First-principles data

RbAuI2Cl2 in P2_1/c by r²SCAN+rVV10 -> gold electric field gradient (Vzz) 9.56 ×10²¹ V/m², (Vxx − Vyy)/Vzz at the Au site 0.62
Ta2Co2Au in P4/mbm by DFT-r2SCAN -> gold electric field gradient (Vzz) 23.1 ×10²¹ V/m², (Vxx − Vyy)/Vzz at the Au site 0.00, absolute value of the nuclear quadrupole coupling constant of gold 305 MHz, max. NQR freq. (Au) 153 MHz
RhIrPt in P4/nmm by DFT-r2SCAN -> rhodium electric field gradient (Vzz) 0.11 ×10²¹ V/m², iridium electric field gradient (Vzz) -1.34 ×10²¹ V/m², (Vxx − Vyy)/Vzz at the Ir site 0.00, absolute value of the nuclear quadrupole coupling constant of iridium 26.5 MHz, max. NQR freq. (Ir) 13.2 MHz
Zr4IrC2 in Cmcm, 193Ir Mössbauer spectrum by DFT-r2SCAN -> QS(Ir) -5.86 mm/s, iridium electric field gradient (Vzz) -35.4 ×10²¹ V/m², (Vxx − Vyy)/Vzz at the Ir site 0.68
Ba7Ag2Au2 in Imm2, 197Au Mössbauer spectrum by DFT-r2SCAN -> QS(Au) -1.21 mm/s, gold electric field gradient (Vzz) -10.6 ×10²¹ V/m², (Vxx − Vyy)/Vzz at the Au site 0.69
La4NiPt in P2_1/m by DFT-r2SCAN -> ħω_p 1.89 eV, root-mean-square Fermi velocity 2.16 ×10⁵ m/s, ρ·λ 33.7 ×10⁻¹⁶ Ω m², minimum plasma energy ħω_p 1.63 eV, maximum Drude plasma frequency 2.06 eV, ρ × λ (best axis) 30.0 ×10⁻¹⁶ Ω m²
V6PtAs in Pm-3 by r²SCAN+SOC -> mL(V) with spins along the c direction -0.005 Bohr magnetons
rhombohedral lanthanum aluminium oxide, interstitial H atom complexed with an interstitial H atom by DFT-r2SCAN -> metastable ε(+1/+2) − Ev 3.82 eV, metastable ε(0/+1) − Ev 1.21 eV
Ba7Ag4Au in Cm, 197Au Mössbauer spectrum by DFT-r2SCAN -> QS(Au) -0.58 mm/s, gold electric field gradient (Vzz) -5.17 ×10²¹ V/m², (Vxx − Vyy)/Vzz at the Au site 0.59
cubic titanium disulphide in Fd-3m, p-type conduction by HSE06+SOC -> thermopower at 600 K for a doping level of 1e+18 cm⁻³ -10 μV K⁻¹, thermopower at 600 K for a doping level of 1e+19 cm⁻³ 226 μV K⁻¹, thermopower at 600 K for a doping level of 1e+20 cm⁻³ 190 μV K⁻¹, thermopower at 600 K for a doping level of 1e+21 cm⁻³ 84 μV K⁻¹
ordered CuAlTe1.5Se0.5 in C2, neutral Al vacancy defect, at the Al-rich extreme by r²SCAN+rVV10 (remark: ends as Cu on Al's site beside a vacancy of Cu) -> formation energy 2.0 eV
Fe5Co2 in C2/m by r²SCAN+SOC -> magnetocrystalline anisotropy coefficient 0.18 MJ/m³, magnetocrystalline anisotropy energy 0.013 meV per magnetic atom, μ₀H_a 0.19 T, theoretical maximum energy product 341 kJ/m³
BaPd2S4 in P2_1/m by HSE06+SOC -> Seebeck coefficient S of the undoped material in its most conductive direction at 900 K -541 μV K⁻¹, undoped Seebeck coefficient along the second-best conducting direction at 900 K -476 μV K⁻¹, intrinsic Seebeck coefficient along the least conductive principal axis at 900 K -351 μV K⁻¹
Ag2MgGeSe4 in I-4 by r²SCAN+rVV10 -> √⟨u²⟩ per Cartesian component for Ag at 298 K 0.211 Å, √⟨u²⟩ per Cartesian component for Mg at 298 K 0.147 Å, √⟨u²⟩ per Cartesian component for Ge at 298 K 0.115 Å, √⟨u²⟩ per Cartesian component for Se at 298 K 0.146 Å
Sr6Au2N3Cl in P-3m1 by DFT-r2SCAN -> gold electric field gradient (Vzz) 9.83 ×10²¹ V/m², (Vxx − Vyy)/Vzz at the Au site 0.00, absolute value of the nuclear quadrupole coupling constant of gold 130 MHz, max. NQR freq. (Au) 65.0 MHz
KNiAs in C2/m by r²SCAN+rVV10 -> visible light transmission (VLT) through a 10 nm film 64 %
AgSnO(PO4) in C2/c, Al-for-Sn substitution, in equilibrium with the competing phases the host would decompose into by r²SCAN with HSE06 band edges (remark: further charges may be stable) -> energy of defect formation with the Fermi level at the gap centre 0.71 eV
TbOsGa3 in Pm-3m by DFT-r2SCAN -> lowest-energy plasmon 16.17 eV
AgScS2 in P-3m1, Zr-for-Sc substitution by DD-RSH-CAM (remark: further charges may be stable) -> ε(0/+1) − Ev 1.98 eV, Ec − ε(0/+1) 0.23 eV, ε(−1/0) − Ev 2.20 eV, Ec − ε(−1/0) 0.01 eV
barium vanadium trisulfide in Cc by DFT-r2SCAN -> magnetization M 0.2 μB/atom
BaAgSb in P6_3/mmc, Mn-for-Ag substitution by DFT-HSE06 -> ε(0/+1) − Ev 0.37 eV, Ec − ε(0/+1) 0.13 eV
SbO2F in Cc, F vacancy defect by DD-RSH-CAM (remark: further charges may be stable) -> Ec − ε(0/+1) 0.59 eV
copper diphosphide in P2_1/c, r²SCAN-relaxed geometry by G0W0 and the Wannier-Mott model, for the lowest exciton, which may be dark or indirect (remark: with the binding by the Wannier–Mott model) -> calculated optical gap E_opt 1.42 eV; vs experimental value: band gap 1.51 eV (optical absorption edge at room temperature)
Sn3As2Te2S4 in R-3m by r²SCAN+SOC (remark: The undoped crystal's own electrons and holes change the coefficient by 10 μV/K or more up to 10¹⁸ per cm³ at 300 K, up to 10¹⁹ at 600 K and up to 10²⁰ at 900 K, and the second set's often at heavier doping and lower temperature too. Those values hang on the gap, and on giving electrons and holes the same relaxation time. r2SCAN usually makes a gap too narrow. HSE06 gives these bands a gap of 0.18 eV) -> intrinsic electrical conductivity in the c direction divided by the relaxation time at 300 K 0.21 ×10¹⁸ per Ω m s, intrinsic electrical conductivity in the c direction divided by the relaxation time at 600 K 1.3 ×10¹⁸ per Ω m s, intrinsic electrical conductivity in the c direction divided by the relaxation time at 900 K 3.3 ×10¹⁸ per Ω m s